Computed values

Task: estimate the r2SCAN+rVV10 result for thallium antimonide (space group P63mc, hexagonal).
Answer: cell volume per atom 36.8 A^3/atom
As measured, TlSb (Pm-3m) has a volume of 28.76 Å³/atom (diffraction).